DFT results

When CaIr4Zn2As2 (space group I4/mmm) is calculated with r2SCAN meta-GGA, the cell volume per atom is 16.1 Å³ per atom. When Pb2MnNbO6 (space group P1) is calculated with PBE+U, the cell volume per atom is 13.4 Å³ per atom. We ran r2SCAN meta-GGA on MoFeP (space group Pnma) (no spin) and found that its cell volume per atom is 11.9 Å³ per atom. We ran DFT (PBE) on Hf5GaSn2 (space group I4/mcm) and found that its cell volume per atom is 21.1 Å³ per atom. When Mn2VO6 (space group P4_2/mnm) is calculated with r2SCAN meta-GGA, the cell volume per atom is 9.4 Å³ per atom. When VFeB2 (space group Imma) is calculated with r2SCAN meta-GGA, the cell volume per atom is 8.6 Å³ per atom. We ran DFT (PBE) on Mg5Au2P4 (space group P-42m) and found that its cell volume per atom is 20.5 Å³ per atom. When Pd3P2S8 (space group P-3m1) is calculated with DFT (PBE), the cell volume per atom is 26.7 Å³ per atom. When it is measured, the volume is 22.54 Å³/atom (diffraction). When LiBSe2 (space group I-42d) is calculated with r2SCAN meta-GGA, the cell volume per atom is 17.8 Å³ per atom. When KInI2 (space group R-3m) is calculated with r2SCAN+rVV10, the cell volume per atom is 42.4 Å³ per atom. When RbAgPa2Se6 (space group P-31m) is calculated with r2SCAN+rVV10, the cell volume per atom is 33.8 Å³ per atom. We ran r2SCAN+rVV10 on KHSO4 (space group P21) and found that its cell volume per atom is 13.3 Å³ per atom. In experiments on KHSO4 (Pbca), the volume is 13.95 Å³/atom (diffraction).